When Co9AgCu2 (P-1) (-1.5% biaxial strain in the (001) plane, other dimensions held) is calculated with DFT (PBEsol), the ⟨dNN⟩ is 2.410 Å, the shortest center-to-vertex distance in the Ag coordination polyhedron is 2.502 Å and the maximum first-shell Ag–neighbour separation r_max is 2.556 Å.

We ran HSEsol on Ca2NiN2 (No. 139) and found that its magnetic moment is 0.00 μB per atom.

We ran DFT-LDA on NiSe2 (Pbca) (on the lattice of PdSe2) and found that its DOS near EF (about ±0.4 eV) is 0.718 states/eV per atom.

We ran hybrid DFT (HSE06) on AlAsSSe3 (No. 1) (+1.6% uniaxial strain along [010]) and found that its calculated electronic band gap is 2.00 eV.

When anosovite-type tritantalum pentanitride (+1% biaxial strain in the (100) plane, other dimensions held) is calculated with DFT (PBEsol) (remark: doubtful), the hole conductivity effective mass (directional harmonic mean) is 0.528 m0.

When Al4PAsSb2 (No. 8) (+3% uniaxial strain along [001], other dimensions held) is calculated with RS-DDH, the calculated electronic band gap is 1.41 eV.

When Pb2MgSe3 (No. 71) is calculated with hybrid DFT (HSE06), the atomic volume is 26.5 Å^3/atom.

When Cs2RbRhO6 (No. 225) (-1% biaxial strain in the (001) plane) is calculated with DFT (PBEsol) (remark: doubtful: the average over energy may be far from the value at the Fermi level itself, and can even change the other way), the DOS near EF (about ±0.2 eV) is 1.304 states/eV per atom.

When Zn5S2SeTe2 (Cm) is calculated with PET-OMAD-S (machine-learned potential), the enthalpy of formation is -0.59 eV atom⁻¹.

We ran DFT (r2SCAN) on Pd3Bi2Se2 (No. 12) (-1.5% uniaxial strain along [001]) and found that its DOS near EF (about ±0.4 eV) is 0.304 states/eV per atom, its strain energy is 0.902 meV/atom and its uniaxial stress (tension positive) is -0.886 GPa.

When a sheet of Ge2SeTe is calculated with DFT (PBEsol) (remark: doubtful), the electron affinity is 3.61 eV.

When rutile (titanium(IV) oxide) is calculated with Buckingham (force field), the energy difference ΔE with respect to the P63/mmc phase is -504.1 meV/atom.

We ran GLLB-SC on divanadium pentoxide (No. 15) (on the lattice of Ta2O5) and found that its electron effective mass is 2.45 m0.

When MoNbSeTe3 (No. 156) (on the lattice of MoVSeTe3) is calculated with optB86b-vdW, the magnetic moment is 0.05 μB per atom.

We ran PET-OMAD-S (machine-learned potential) on YTi3N4 (No. 194) and found that its frequency of the lowest Γ-point optical mode (negative values denote imaginary frequencies) is 84.08 cm^-1.

When quaternary Heusler CrFeCoGe (+0.8% biaxial strain in the (001) plane) is calculated with r2SCAN+rVV10, the DOS near EF (about ±0.2 eV) is 0.518 states/eV per atom, the avg. Fermi velocity vF is 1.871 10⁵ m/s, the spin polarisation near the Fermi level is 93.69 %, the largest on-site spin moment is 2.030 μB, the element-resolved orbital moment for the most magnetic element is -0.011 μB and the strain energy is 0.653 meV/atom.

We ran DFT (r2SCAN) on BaZnSb2 (P4/nmm) (+0.8% biaxial strain in the (001) plane) and found that its atomic volume is 30.7 Å^3/atom.

When Zn2PbSe4 (No. 121) is calculated with DFT (PBEsol) (remark: doubtful: differences from other cells or methods may come from unequal k-meshes, smearings or other settings), the VRH shear modulus G is 17.19 GPa, the Young's modulus (Voigt–Reuss–Hill average) is 43.44 GPa, the second-order elastic constant C11 is 41.14 GPa, the second-order elastic constant C12 is 20.56 GPa, the second-order elastic constant C13 is 25.96 GPa and the second-order elastic constant C33 is 53.65 GPa.

We ran HISS on Pt5Ni (P4/mmm) (spins alternating (001) planes) (remark: doubtful: it includes the strain energy of another functional's geometry) and found that its total energy minus that of the run with ferromagnetic starting moments is 71.92 meV per Ni atom.

When YPt2Ge2 (No. 129) (at 6 GPa) is calculated with DFT (PBEsol), the lattice parameter a is 4.021 Å, the lattice parameter c is 10.72 Å, the crystallographic density Dx is 11.96 g/cm³, the ⟨dNN⟩ is 2.559 Å, the shortest center-to-vertex distance in the Y coordination polyhedron is 3.039 Å and the maximum first-shell Y–neighbour separation r_max is 3.434 Å.

We ran DFT (PBEsol) on ScMnBr5 (No. 15) and found that its calculated electronic band gap is 1.90 eV.

We ran DFT (r2SCAN) on ordered GaP0.5Sb0.5 (No. 156) (P3m1 order with 25% unlike pairs) and found that its atomic volume is 24.4 Å^3/atom.

When rhodochrosite (manganous carbonate) (No. 167) (+2% uniaxial strain along [0001]) is calculated with MACE-MPA-0 (machine-learned potential), the atomic volume is 11.1 Å^3/atom. Measurements on unstrained MnCO3 (R-3c) find a volume of 10.28 Å³/atom (diffraction).

When RbLi2CrO4 (No. 121) (spins alternating (101) planes) is calculated with DFT (r2SCAN), the magnetic moment is 0.00 μB per atom.